First-principles data

[DFT-PBEsol] tetragonal ordered Mg₀.₅Zn₀.₅La₃ in No. 123: ΔEf = -0.04 eV per atom
[DFT (LDA)] monoclinic ordered Si₀.₅Ge₀.₅ in No. 8: ΔEf = 0.01 eV per atom
[DFT-PBEsol] ZrHfSiO6 in P2221, P2221 order with 100% unlike pairs: ΔEf = -3.13 eV per atom
[DFT-r2SCAN] rhombohedral Mg₂WGeO₆ in No. 146 (remark: doubtful: it includes the strain energy of another functional's geometry): ΔEf = -2.28 eV per atom
[SevenNet-0 (machine-learned potential)] orthorhombic LuInO₃ in No. 62: ΔEf = -2.58 eV per atom
[PET-OMAD-S (machine-learned potential)] Ti3V2N5 in R-3m: ΔEf = -1.65 eV per atom
[DFT-r2SCAN] tetragonal GeBi₂Te₄ in No. 119: ΔEf = -0.06 eV per atom; vs expt.: GeBi2Te4 (R-3m): formation enthalpy = -114 kJ/mol, or -0.169 eV/atom
[DFT-PBEsol] YAuO3 in R32: ΔEf = -1.55 eV per atom
[PET-OMAD-S (machine-learned potential)] monoclinic ordered Sc₀.₂₅Al₀.₇₅N in No. 8, Cm ordering, 46% unlike pairs: ΔEf = -1.51 eV per atom
[DFT-PBEsol] rhombohedral RuAl₂B₆ in No. 166, R3̄m ordering, 42% unlike pairs (remark: doubtful: it includes the strain energy of another functional's geometry): ΔEf = -0.04 eV per atom
[PET-OMat-S (machine-learned potential)] trigonal ordered Ga₀.₅Al₀.₅N in No. 156, P3m1 ordering, 33% unlike pairs: ΔEf = -0.99 eV per atom
[LAK] trigonal Cd₄Zn₂SSe₅ in No. 156 (remark: doubtful: it includes the strain energy of another functional's geometry): ΔEf = -0.84 eV per atom
[PET-MAD-S 1.6 (machine-learned potential)] trigonal Ti₃W₃Al₂C₄ in No. 164: ΔEf = -0.53 eV per atom
[DFT (LDA)] tetragonal TiMoRh₃Co₃ in No. 99 (remark: doubtful: it includes the strain energy of another functional's geometry): ΔEf = -0.35 eV per atom
[DFT (LDA)] monoclinic CoNi₂Pd in No. 10: ΔEf = 0.10 eV per atom
[DFT-PBEsol] tetragonal KYTi₂O₆ in No. 123: ΔEf = -3.11 eV per atom
[DFT-r2SCAN] orthorhombic LiPTeO₆ in No. 74: ΔEf = -1.57 eV per atom
[DFT-PBE] In3AlO6 in R3 (remark: doubtful: it includes the strain energy of another functional's geometry): ΔEf = -1.79 eV per atom
[DFT-r2SCAN] tetragonal Ba₃PbHf₂O₉ in No. 123: ΔEf = -3.07 eV per atom
[PET-OMat-S (machine-learned potential)] PtCo2NiSi8 in R3m: ΔEf = -0.42 eV per atom
[DFT-PBEsol] MgCd2ZnO4 in P3m1: ΔEf = -1.51 eV per atom
[AM05] tetragonal CuAlSn in No. 107: ΔEf = 0.07 eV per atom
[DFT-PBEsol] tetragonal LiScO₂ in No. 92: ΔEf = -2.90 eV per atom
[DFT-PBE] cubic perovskite PbTiO₃: ΔEf = -2.25 eV per atom; vs expt.: PbTiO3 (macedonite, P4mm): formation enthalpy = -1198.7 kJ/mol (298.15 K)
[DFT-PBE] Ga7AlP8 in P-4m2 (remark: doubtful: it includes the strain energy of another functional's geometry): ΔEf = -0.44 eV per atom
[DFT-r2SCAN] tetragonal Hg₂CrO₄ in No. 139 (remark: doubtful: it includes the strain energy of another functional's geometry): ΔEf = -0.86 eV per atom
[DFT-PBE] KYIrO4 in I4mm (remark: doubtful: it includes the strain energy of another functional's geometry): ΔEf = -1.74 eV per atom
[MACE-MPA-0 (machine-learned potential)] rhombohedral AgZn in No. 166: ΔEf = -0.04 eV per atom; vs expt.: AgZn (Pm-3m): formation enthalpy = -13 kJ/mol
[DFT-PBE] rhombohedral NbMo in No. 166: ΔEf = 0.26 eV per atom
[SevenNet-0+D3(BJ) (machine-learned potential)] tetragonal ordered Cd₀.₂Hg₀.₈S in No. 119: ΔEf = -0.30 eV per atom
[SevenNet-l3i5 (machine-learned potential)] orthorhombic ScNbMo₂Fe₂ in No. 44: ΔEf = -0.14 eV per atom
[DFT-r2SCAN] tetragonal Ca₂SbTaO₆ in No. 87 (remark: doubtful: it includes the strain energy of another functional's geometry): ΔEf = -2.62 eV per atom